Simulation summary

Formula, Symmetry, Theory, Remark, Formation energy [eV per atom], measured
In6Te5S, Cm, SevenNet-l3i5+D3(BJ) (machine-learned potential), -, -0.3, -
Mg3Zn3S2Se3Te, Pm, PBEsol, -, -0.9, -
K2Se3, Cmc21, LDA, -, -0.8, -
ordered Cs2Sb1.5P1.5, Cm, PBEsol, doubtful: it includes the strain energy of another functional's geometry, -0.4, -
PdPtGeSi, Pmn21, PET-MAD-S 1.6 (machine-learned potential), -, -0.5, -
AlInB3N5, Cm, PBE, doubtful: it includes the strain energy of another functional's geometry, -0.6, -
HfZr5N6, P-6m2, PBEsol, -, -1.9, -
KNa3Ag8S6, Cm, PET-OMAD-S (machine-learned potential), -, -0.4, -
Al2AsPO8, I-4, PBE+D3, -, -2.2, -
W3MoSe6Te2, Pm, PW91, doubtful: it includes the strain energy of another functional's geometry, -0.5, -
NiAs-type CrSb, P63/mmc, PET-OMat-S (machine-learned potential), -, 0.1, "formation enthalpy -6 kJ/mol, or -0.031 eV per atom (give or take 0.028, at 298 K, by direct synthesis calorimetry)"
TaMo2, Cmcm, WC, doubtful: it includes the strain energy of another functional's geometry, -0.2, -
TiPdSi2, P21/m, PBEsol, -, -0.6, -
Bi4O4TeSe, Cmmm, PBEsol, -, -1.0, -
InBAl8As6Sb4, Pm, PBEsol, -, -0.1, -
Mn3Sn, P63/mmc, PBE, doubtful: it includes the strain energy of another functional's geometry, 0.1, -